Computed values

compound, symmetry, case, measured, functional, remark, result
WRb₃O₃F₃, "R3, no. 146", -, -, HSE06, -, average volume per atom 19.5 Å³ per atom
PbAl₂HgBr₄, "C2/m, no. 12", in the unit cell of HgTl₂PbBr₄, -, PBEsol, -, DOS near EF (about ±0.2 eV) 0.170 states/eV per atom
ZnSrBaF₆, "Imm2, no. 44", -, -, HSE06, -, calculated minimum direct band gap 7.180 eV
Sn₂Pb₃Se₄Te, "R3m, no. 160", +2.25% shear deformation between [0001] and [1-100], -, PET-MAD-S 1.6 (machine-learned potential), -, softest optical mode frequency at q = 0 (negative if unstable) 16.04 cm-1
HfSr₂Se₄, "Pbam, no. 55", in the unit cell of Sr₂HfS₄, -, r2SCAN, -, calculated electronic band gap 1.14 eV
Ru₂VNb, "P4/mmm, no. 123", -, -, PBEsol, -, θD from the mean sound velocity 352.6 K
InZr₂, "I4/mmm, no. 139", -, -, LDA, without LO-TO splitting, highest Γ-point phonon frequency 180 cm-1
In3NO3, R-3m, -, -, r2SCAN, -, "softest optical mode frequency at q = 0 (negative if unstable) 74.71 cm-1; average lattice thermal conductivity at 300 K 19.79 W/(m·K); κL perpendicular to c at 300 K 18.99 W/(m·K); κL,c(300 K) 21.40 W/(m·K); Tr(κL)/3 at 300 K with zero isotopic mass variance 19.82 W/(m·K)"
Cu₂AgPt, "P2/m, no. 10", -, -, PET-OMat-S (machine-learned potential), -, G_VRH 47.31 GPa; aggregate Young's modulus Y (VRH) 128.4 GPa; polycrystalline Poisson's ratio ν (Hill average) 0.357; longitudinal wave velocity of the polycrystalline aggregate 4.141 km/s; aggregate shear-wave velocity VS 1.953 km/s; θD from the mean sound velocity 269.0 K
GaFe₂CrC, "P4/mmm, no. 123", -, -, r2SCAN, -, average volume per atom 11.5 Å³ per atom
SrZn2InSi, I4mm, -, -, PET-OMat-S (machine-learned potential), -, K0 50 GPa
CuNi₂Ru, "P-6m2, no. 187", "+1% (11-20) biaxial strain, out-of-plane dimension fixed", -, HSE06, -, calculated electronic band gap 0.00 eV
Zr₂BTe, "R-3m, no. 166", -, -, LDA, -, average volume per atom 18.6 Å³ per atom
Nb2WSi6, C222, -, -, r2SCAN, without LO-TO splitting, highest Γ-point phonon frequency 423 cm-1
chalcopyrite AlGaN₂, -, "biaxial ε∥ = -1.5%, (001) plane", -, r2SCAN, -, calculated minimum direct band gap 3.532 eV
B₂Al₂N₃As, "Pmm2, no. 25", -, -, PBEsol, -, average volume per atom 9.9 Å³ per atom
YCaC₄, "Cmmm, no. 65", uniaxial [001] strain of +3%, -, HISS, -, average volume per atom 14.8 Å³ per atom
SnIn₂Rh₂, "P-3m1, no. 164", "biaxial ε∥ = +3%, (0001) plane", -, SevenNet-l3i5 (machine-learned potential), -, elastic strain energy 15.84 meV atom⁻¹; mean biaxial stress (tension positive) 4.235 GPa
HfSrO₃, "R3c, no. 161", in the unit cell of SrTiO₃, "unstrained HfSrO3 (Pnma): static permittivity 31 (ceramic, at 1 MHz)", r2SCAN, -, total (electronic + ionic) dielectric constant 33.9
Li4CuNF2, Immm, -, -, PET-MAD-S 1.6 (machine-learned potential), without LO-TO splitting, highest Γ-point phonon frequency 940 cm-1
Ca₂CN₂Cl₂, "C2/m, no. 12", -, -, PBEsol, -, G_VRH 23.65 GPa; aggregate Young's modulus Y (VRH) 61.91 GPa; polycrystalline Poisson's ratio ν (Hill average) 0.309; longitudinal wave velocity of the polycrystalline aggregate 5.801 km/s; aggregate shear-wave velocity VS 3.051 km/s
W₄ZrSc, "F-43m, no. 216", "biaxial ε∥ = -1.5%, (111) plane", -, PBEsol, -, softest optical mode frequency at q = 0 (negative if unstable) 129.8 cm-1
Pb2GeSn, Pmm2, at 3 GPa, -, HSEsol, -, average volume per atom 31.8 Å³ per atom
CaYIr2, P4/mmm, -, -, HSE06, -, softest optical mode frequency at q = 0 (negative if unstable) 102.3 cm-1
Ag2AuSF2, C2/c, -, -, PBEsol, -, DOS near EF (about ±0.4 eV) 0.244 states/eV per atom; highest Γ-point phonon frequency of the simulation cell 347.6 cm-1
Au, -, -, resistivity 2.2 μΩ cm (bulk value), PBEsol, -, intrinsic resistivity at 300 K 2.4 micro-ohm cm
L10 PdMn, -, uniaxial [001] strain of +3%, unstrained PdMn (P4/mmm): volume 14.84 Å³/atom (diffraction), PET-OMat-S (machine-learned potential), doubtful: it relaxed to a cell whose proportions differ from the given one's by over 8%, average volume per atom 15.2 Å³ per atom
Al₂PdIr₂FeTi₂, "P-4m2, no. 115", "biaxial ε∥ = -1%, (001) plane", -, AM05, -, DOS near EF (about ±0.2 eV) 0.493 states/eV per atom; spin polarization P close to the Fermi level 30.37 %; maximum local spin moment 0.735 Bohr magnetons
Be₂Cs₂BrCl₅, "Cm, no. 8", -, -, r2SCAN, -, electron band mass 0.41 m_e
CuTa₅, "Cmmm, no. 65", -, -, HISS, -, average volume per atom 17.1 Å³ per atom
BiCs₂OF₅, "I4mm, no. 107", -, -, HSE06, -, calculated electronic band gap 3.65 eV
Al₇P₅As₂, "R3m, no. 160", -, -, r2SCAN, without LO-TO splitting, highest Γ-point phonon frequency 481 cm-1